Computed values

rev-vdW-DF2 gives ZnLi2Ge in F-43m, no. 216 a formation energy of -0.34 eV per atom.

optB88-vdW predicts that yellow-phase CsSnI3 in Pnma has a formation energy of -1.03 eV per atom.

Experiment gives VPt2 (Immm) a formation enthalpy of -0.3856 eV/atom (direct synthesis calorimetry at 1473 K). RPA gives MoPt2-type VPt2 in Immm (on the r2SCAN structure) a formation energy of -0.58 eV per atom.

In the lab, AuSe (C2/m) shows a formation enthalpy of -8.361 kJ/mol (powder, 298.15 K, EMF of solid-state galvanic cells). r2SCAN+D3 gives gold monoselenide in C2/m, no. 12 a formation energy of -0.10 eV per atom.

When SbO2 (Pna21) is measured, the formation enthalpy is -907.5 kJ/mol for Sb2O4 (cervantite, 298.15 K). r2SCAN gives α-antimony tetroxide a formation energy of -1.50 eV per atom.

Measurements on NH6AsO4 (I-42d) find a formation enthalpy of -1064.1 kJ/mol (single crystal, 298.15 K). PBEsol gives NH6AsO4 in I-42d a formation energy of -0.98 eV per atom.

LAK gives Ga4Pb4GeS12 in P-421c, no. 114 a formation energy of -0.80 eV per atom.

Experimentally, NaH (Fm-3m) has a formation enthalpy of -12.8 kcal/mol (298 K). SCAN predicts that rock-salt sodium hydride has a formation energy of -0.30 eV per atom.

As measured, FeSO4·H2O (C2/c) has a formation enthalpy of -297.3 kcal/mol for FeSO4(H2O) (szomolnokite). BEEF-vdW predicts that szomolnokite (FeSO4·H2O) in C2/c has a formation energy of -1.16 eV per atom.

RPBE gives SnCdTl2Se4 in I-42m, no. 121 a formation energy of -0.45 eV per atom.

PBEsol predicts that SnGa4Se7 in Pc, no. 7 has a formation energy of -0.54 eV per atom.

In the lab, TeCl4 (C2/c) shows a formation enthalpy of -326.4 kJ/mol, or -0.6766 eV/atom (298 K). PBE+D3 gives TeCl4 in C2/c a formation energy of -0.74 eV per atom.